{"formula": "tetragonal Ba2InO3F", "sg": "P4/nmm, tetragonal", "case": "+2% equibiaxial strain in (001)", "xc": "WC", "volume [Å³/atom]": 17.6}
{"formula": "trigonal MgLaAg2Cu2", "sg": "P-3m1, trigonal", "xc": "hybrid DFT (HSE06)", "volume [Å³/atom]": 20.3}
{"formula": "infinite-layer CaCuO2", "case": "+2% [100] uniaxial strain", "xc": "rev-vdW-DF2", "volume [Å³/atom]": 12.1}
{"formula": "monoclinic KNaYScTe4", "sg": "P2/m, monoclinic", "xc": "DFT (r2SCAN)", "volume [Å³/atom]": 32.7}
{"formula": "trigonal La3LuO6", "sg": "P3m1, trigonal", "case": "pressurized to 10 GPa", "xc": "r²SCAN+SOC", "volume [Å³/atom]": 14.4}
{"formula": "monoclinic K2YBiS4", "sg": "P2/m, monoclinic", "xc": "hybrid DFT (HSE06)", "volume [Å³/atom]": 26.6}
{"formula": "monoclinic ordered CaHf0.5Zr0.5Sb2", "sg": "P2/m, monoclinic", "xc": "MS-PBEl", "volume [Å³/atom]": 28.3}
{"formula": "orthorhombic La2PdZn", "sg": "Amm2, orthorhombic", "xc": "DFT (LDA)", "volume [Å³/atom]": 24.5}
{"formula": "trigonal NaCaYF6", "sg": "P3, trigonal", "xc": "mBEEF", "volume [Å³/atom]": 12.4}
{"formula": "tetragonal HfTiWN3", "sg": "I4mm, tetragonal", "xc": "DFT-PBEsol", "volume [Å³/atom]": 10.4}
{"formula": "GaAl2P2As", "sg": "P3m1", "case": "+1% uniaxial strain along [11-20]", "xc": "PBEsol+D3(BJ)", "volume [Å³/atom]": 20.9}
{"formula": "HgZn2S3", "sg": "Cm", "xc": "DFT-PBEsol", "volume [Å³/atom]": 21.1}
{"formula": "rhombohedral NiPt", "sg": "R-3m, rhombohedral", "case": "+0.75% equibiaxial strain in (10-10)", "xc": "DFT-PBEsol", "volume [Å³/atom]": 13.1}
{"formula": "cubic AgCuSb", "sg": "F-43m, cubic", "xc": "DFT-PBEsol", "volume [Å³/atom]": 19.0}
{"formula": "tetragonal ordered Sc0.5Al0.5N", "sg": "P4/mmm, tetragonal", "xc": "PET-OMat-S (machine-learned potential)", "volume [Å³/atom]": 10.2}
{"formula": "tetragonal CaCu3Ge", "sg": "P4mm, tetragonal", "xc": "PET-OMat-S (machine-learned potential)", "volume [Å³/atom]": 17.3}
{"formula": "monoclinic ordered Al0.5Ga0.5S", "sg": "Cm, monoclinic", "xc": "r²SCAN+D3(BJ)", "volume [Å³/atom]": 21.9}
{"formula": "HP3-SiS2", "xc": "rev-vdW-DF2", "volume [Å³/atom]": 21.6, "experimental value": "volume 21.34 Å³/atom (diffraction)"}
{"formula": "orthorhombic ordered In0.5Al0.5S", "sg": "Pnma, orthorhombic", "xc": "PET-OMat-S (machine-learned potential)", "volume [Å³/atom]": 25.3}
{"formula": "L21 YPd2Sn", "case": "pressurized to 7.5 GPa", "xc": "hybrid DFT (HSE06)", "volume [Å³/atom]": 18.2, "experimental value": "YPd2Sn (Fm-3m) at ambient pressure: volume 18.96 Å³/atom (diffraction)"}
{"formula": "TeS", "sg": "P1", "xc": "DFT-PBEsol", "volume [Å³/atom]": 26.1}
{"formula": "orthorhombic Sn7C", "sg": "Amm2, orthorhombic", "xc": "HISS", "volume [Å³/atom]": 29.2}
{"formula": "orthorhombic Ti2MoAlN2", "sg": "Imm2, orthorhombic", "xc": "DFT-PBEsol", "volume [Å³/atom]": 11.8}
{"formula": "trigonal NiSe2", "sg": "P-3m1, trigonal", "xc": "vdW-DF-cx", "volume [Å³/atom]": 18.2, "experimental value": "NiSe2 (Pa-3): volume 17.65 Å³/atom (diffraction)"}
{"formula": "hexagonal Hf2SiN", "sg": "P6_3/mmc, hexagonal", "xc": "HSE12s", "volume [Å³/atom]": 14.7}
{"formula": "YNi2Si2", "sg": "I4/mmm", "case": "+2% biaxial strain in the (110) plane", "xc": "PET-OMAD-S (machine-learned potential)", "volume [Å³/atom]": 14.9, "experimental value": "unstrained YNi2Si2 (I4/mmm): volume 14.97 Å³/atom (diffraction)"}
{"formula": "ZrTe2", "sg": "P21/m", "xc": "HSEsol", "volume [Å³/atom]": 28.1}
{"formula": "SrPbSb2O4Cl2", "sg": "Amm2", "xc": "MACE-MPA-0+D3(BJ) (machine-learned potential)", "volume [Å³/atom]": 18.9}
{"formula": "cubic ordered BaZr0.5Ti0.5O3", "sg": "Fm-3m, cubic", "xc": "r²SCAN+D3(BJ)-ATM", "volume [Å³/atom]": 13.7}
{"formula": "rhombohedral Cs3K2AuSb2", "sg": "R-3m, rhombohedral", "case": "-1.2% equibiaxial strain in (0001)", "xc": "DFT (r2SCAN)", "volume [Å³/atom]": 40.5}
{"formula": "Mg2Pb4S5Se", "sg": "Pmm2", "xc": "vdW-DF", "volume [Å³/atom]": 26.3}
{"formula": "orthorhombic Nb", "sg": "Fddd, orthorhombic", "case": "pressurized to 3 GPa", "xc": "DFT (r2SCAN)", "volume [Å³/atom]": 18.0, "experimental value": "Nb (Im-3m) at ambient pressure: volume 18.56 Å³/atom (diffraction)"}